Cs2SrSe2O8 (R-3m, rhombohedral) was studied in PBE0, where its calculated VBM–CBM gap equals 6.84 eV.
Within MGGAC, Mg3IrGa3Ge2 (P-62m, hexagonal) is found to have a calculated VBM–CBM gap of 0.00 eV.
In experiments on bulk ScNbO4 (monoclinic wolframite-type, P2/c), the band gap is 4.8 eV (powder, UV-vis diffuse reflectance). Within HISS, the (010) surface of ScNbO4 (C2/c) (5.2 Å film) (remark: doubtful: the cells may differ in a second way, such as a distortion that only some of them made, so their differences needn't come from the stated change) is found to have a calculated VBM–CBM gap of 5.98 eV.
a NaBGeO4(100) slab (I-4, tetragonal) (7.2 Å thick film) was studied in DFT-HSE06, where its calculated VBM–CBM gap equals 4.44 eV.
Within HSEsol+SOC, a thin (100)-oriented layer of RuIn3 (roughly 7 Å in thickness, outermost In sites occupied by Ga) is found to have a calculated VBM–CBM gap of 0.00 eV.
Li2YLuS4 (I-4m2) was studied in DFT-HSE06, where its calculated VBM–CBM gap equals 2.96 eV.
Within HISS, a Rh5Cu(010) slab (C2/m, monoclinic) (5.6 Å thick film) is found to have a calculated VBM–CBM gap of 0.00 eV.
Co3AuN (Pm-3m, cubic) was studied in DFT-r2SCAN, where its calculated VBM–CBM gap equals 0.00 eV.
Within WC, MgCdS2 (Pmmn) is found to have a calculated VBM–CBM gap of 1.13 eV.
Within DFT-HSE06, Pb3SnSe3Te (P4mm) (remark: doubtful: the gap is so narrow that the bands may be crossed or inverted) is found to have a calculated VBM–CBM gap of 0.14 eV.
Fr4Mg2Se3S (Cm) was studied in LC-ωPBE, where its calculated VBM–CBM gap equals 7.45 eV.
Within DFT-HSE06, Ga4BP4Sb (R3m, rhombohedral) is found to have a calculated VBM–CBM gap of 0.00 eV.